Simulation summary

In5NP4 (R3m), +3% uniaxial strain along [0001] by HSE06 => calculated E_g 0.00 eV
chalcopyrite zinc tin diarsenide (I-42d), biaxially strained by -1% in the (001) plane by HSE06 => calculated E_g 0.68 eV [expt.: unstrained ZnSnAs2 (I-42d): band gap 0.67 eV]
WSSe (R3m), biaxially strained by +1.5% in the (0001) plane by HSE06+D3(BJ) => calculated E_g 1.23 eV [expt.: WSSe (R3m): optical gap 1.77 eV (film, 1 layer, 295 K, micro-photoluminescence peak)]
CaYIr2Ga (Imm2), +3% shear strain between [001] and [100] by HISS => calculated E_g 0.00 eV
SnGe8Pb3 (Pmm2), at a pressure of 1.5 GPa by r2SCAN => calculated E_g 0.00 eV
BeCuAgGeS4 (I-4) by LDA => calculated E_g 0.40 eV
cobalt monogermanide (CoGe) (P6/mmm) by HISS => calculated E_g 0.00 eV [expt.: CoGe (P213): band gap 0 eV (metallic, no gap)]
MgZnSSe (Pmm2) by PBEsol => calculated E_g 1.96 eV
K2CaH3F (Immm), biaxially strained by -1% in the (001) plane by PBEsol => calculated E_g 3.13 eV
Sr3CuAg2As3 (R32), at a pressure of 2 GPa by HSE06 => calculated E_g 0.00 eV
RbSrTlCl6 (P312) by PBEsol => calculated E_g 2.61 eV
LaZrZn6 (P-6m2) by HISS+SOC => calculated E_g 0.00 eV
NaSbW2O8 (I-4) by SCAN => calculated E_g 2.63 eV
tetragonal platinous sulfide, -1.5% strain along [100], no Poisson relaxation by revTPSS => calculated E_g 0.53 eV [expt.: unstrained PtS (P42/mmc): optical gap 0.8 eV (298 K)]
CuGePSe (R3m), on the lattice of CuGePS by PBEsol => calculated E_g 0.00 eV
ordered Hg0.4Cd0.6S (R3m), constrained to the Hg2Zn3S5 lattice by HSEsol => calculated E_g 1.43 eV
B3PAsSb (Imm2) by B1WC => calculated E_g 1.36 eV
AgCu2PS4 (Pmn21), +1.6% biaxial strain in the (001) plane by PBEsol+D3 => calculated E_g 1.35 eV
Li2AgBiBr6 (R3) by DD-RSH-CAM+SOC (remark: doubtful: the step to a band edge, which was taken from another method's bands, may not hold here) => calculated E_g 3.49 eV
zinc-blende MgSe (F-43m) by DD-r2SCANH => calculated E_g 4.59 eV [expt.: band gap 4.0 eV (zincblende)]
Sn2Ge2SSe3 (R3m) by r2SCAN => calculated E_g 0.26 eV
Ti3Sn2S5Se5 (P3m1), at a pressure of 4 GPa by HSE12 (remark: doubtful) => calculated E_g 0.36 eV
WHfNbO6 (P1), on the lattice of WHfTiO6 by HSE06 => calculated E_g 0.00 eV
Mg2ZnCu2O5 (Imm2) by r2SCAN+rVV10 => calculated E_g 0.00 eV
KRb3Cl4F4 (Amm2) by r2SCAN => calculated E_g 3.31 eV
Al2NP (Pmn2_1), biaxially strained by +3% in the (001) plane by TPSS => calculated E_g 0.24 eV
RbYS2 (R3m) by OFR2 => calculated E_g 2.52 eV [expt.: RbYS2 (R-3m): optical gap 4.04 eV (at room temperature, from photoluminescence excitation spectra, on an Eu-doped single crystal)]
Sc2AlN3 (Immm), at a pressure of 10 GPa by PBEsol => calculated E_g 0.29 eV
GdVO4 (P4/nbm), -3% uniaxial strain along [110] by HISS => calculated E_g 4.47 eV
AlBP2 (P3m1), at a pressure of 5 GPa by HSE06 => calculated E_g 1.10 eV
Li2PbO3 (C2/c) by HSE06 => calculated E_g 2.75 eV
Au2RuBr6 (R-3), constrained to the Ag2RuBr6 lattice by HSE06 => calculated E_g 0.00 eV